RhPt2Zn [Cmmm], -3% isotropic strain within the (001) plane | OFR2 | D(E) averaged from about 0.2 eV below to about 0.2 eV above E_F: 0.785 states/eV per atom | mean magnitude of the group velocity on the Fermi surface: 4.813 10⁵ m/s | strain-induced change in total energy: 35.70 meV atom⁻¹ | average of the two in-plane principal stresses (tension taken as positive): -12.73 GPa
SrSc3Zn2 [P4/mmm] | DFT (PBEsol) | volume per atom: 23.1 A^3/atom
Na2HgSiS3Te [Cm] | r2SCAN+D3(BJ)-ATM | electron band mass: 0.23 m₀
Ta3TiC2Sn2 [P3m1] | DFT (PBEsol) | calculated band-gap energy: 0.00 eV
spinel CdAl2O4 [Fd-3m] | DFT (PBEsol) | average high-frequency dielectric constant: 3.750 | n_∞ (orientational average): 1.936 | birefringence (n_e − n_o): 0.000
Ti2Rh2CoNi3 [Fmmm] | DFT (PBEsol) | net spin moment: 0.19 Bohr magnetons per atom
Ag2ZrCl6 [R-3], -2% isotropic strain within the (0001) plane | rVV10 | wavenumber of the lowest-lying optical phonon at the Brillouin zone centre (negative if imaginary): 32.91 1/cm
ordered BaAl1.5Ga0.5O4 [P1] | MACE-MPA-0 (machine-learned potential) | incompressibility: 80 GPa
YBiV2O8 [I-4m2] | r2SCAN meta-GGA (remark: without LO-TO splitting) | ω_max(Γ): 893 1/cm
In2Ga2Sb3As [P3m1], +3% biaxial strain in the (0001) plane | r2SCAN meta-GGA | wavenumber of the lowest-lying optical phonon at the Brillouin zone centre (negative if imaginary): 31.86 1/cm
Ga2AlB3N2P4 [Cm], -0.75% isotropic strain within the (001) plane | HSE06 hybrid DFT | longest center-to-vertex distance in the Al coordination polyhedron: 2.245 Å | perpendicular strain ε_⊥ along the (001) normal: 0.487 %
Sr4Sb2O [I4mm] | SevenNet-0+D3(BJ) (machine-learned potential) (remark: doubtful) | formation energy per atom: -1.65 eV/atom
V3Re [Cmmm] | OFR2 | D(E) averaged from about 0.4 eV below to about 0.4 eV above E_F: 0.902 states/eV per atom
Ta4Au [I4/m] | vdW-DF2 | volume per atom: 19.2 A^3/atom
AgIn2AsTe2 [I-4m2] | HLE17 (remark: doubtful: the gap is so narrow that the bands may be crossed or inverted) | calculated band-gap energy: 0.14 eV
BaCuSn3 [I4mm] | SOGGA11 | calculated band-gap energy: 0.00 eV
Mg2HfO4 [C2/m] | r2SCAN meta-GGA | wavenumber of the lowest-lying optical phonon at the Brillouin zone centre (negative if imaginary): 145.7 1/cm | directionally averaged lattice thermal conductivity κ_L at room temperature: 14.20 W/(m·K) | lattice thermal conductivity (κ_xx + κ_yy + κ_zz)/3 at room temperature with one isotope per element: 14.31 W/(m·K)
La2RuTe [R-3m] | r2SCAN meta-GGA | volume per atom: 30.1 A^3/atom
Ag3VS3Se [R3m] | PET-OMat-S (machine-learned potential) | incompressibility: 24 GPa
Mg2GeO4 [Cmc2_1], in the Mg2SiO4 lattice | DD-PBE0+SOC | calculated band-gap energy: 7.40 eV; vs measured: Mg2GeO4 (spinel, Fd-3m): optical gap = 5.1 eV (film, spectroscopic ellipsometry)
FeCo4Ge3 [P4/mmm] | MACE-MPA-0 (machine-learned potential) | formation energy per atom: -0.07 eV/atom
LaSnP2 [P4/mmm] | HSE06 hybrid DFT | calculated band-gap energy: 0.00 eV
ZnGaPO [Pca2_1] | SevenNet-l3i5 (machine-learned potential) | G_VRH: 32.55 GPa | E_VRH: 86.36 GPa | Poisson's ratio from the Hill-averaged bulk and shear moduli: 0.327 | speed of sound (longitudinal, polycrystalline): 5.194 km/s | transverse wave speed c_T in a polycrystalline solid: 2.635 km/s | θ_D from elastic constants: 348.1 K
BaMg2AuZn [I4mm] | vdW-DF-cx | calculated band-gap energy: 0.00 eV
K2CaGeO4 [I-4] | DFT (PBEsol) | G_VRH: 14.05 GPa | E_VRH: 38.07 GPa | C11: 97.61 GPa | C12: 30.49 GPa | C13: 41.97 GPa
Zr4NiSi [I422] | MACE-MPA-0 (machine-learned potential) | incompressibility: 113 GPa
orthorhombic Ag3Sn, +1% isotropic strain within the (001) plane | MACE-MPA-0 (machine-learned potential) (remark: without LO-TO splitting) | ω_max(Γ): 126 1/cm
wurtzite InP, +0.75% [1-100] uniaxial strain | Vashishta (force field) | volume per atom: 25.9 A^3/atom; vs measured: unstrained InP (F-43m): volume = 25.27 Å³/atom (diffraction)
Mn2FeCoHfZrSi4 [P2] | AM05 | D(E) averaged from about 0.4 eV below to about 0.4 eV above E_F: 0.743 states/eV per atom | electron spin polarization in an energy window around E_F: -31.93 % | largest single-site spin moment (m_max): 2.116 μ_B
Ni2SiO4 [Fd-3m], -1.6% biaxial strain in the (110) plane | PBEsol+SOC | net spin moment: 0.57 Bohr magnetons per atom
WRh3 [I4/mmm], under 5 GPa pressure | DFT (PBEsol) | volume per atom: 13.7 A^3/atom; vs measured: WRh3 (P63/mmc) at ambient pressure: volume = 14.00 Å³/atom (diffraction)
Cu6Ag2Ge [Imm2] | r2SCAN meta-GGA | ρ: 9.289 g/cm³ | mean nearest-neighbour distance: 2.541 Å | lattice parameter a: 3.732 Å | unit cell dimension b: 7.981 Å | lattice parameter c: 8.038 Å | mean interatomic distance between copper and its 12 nearest neighbouring atoms: 2.641 Å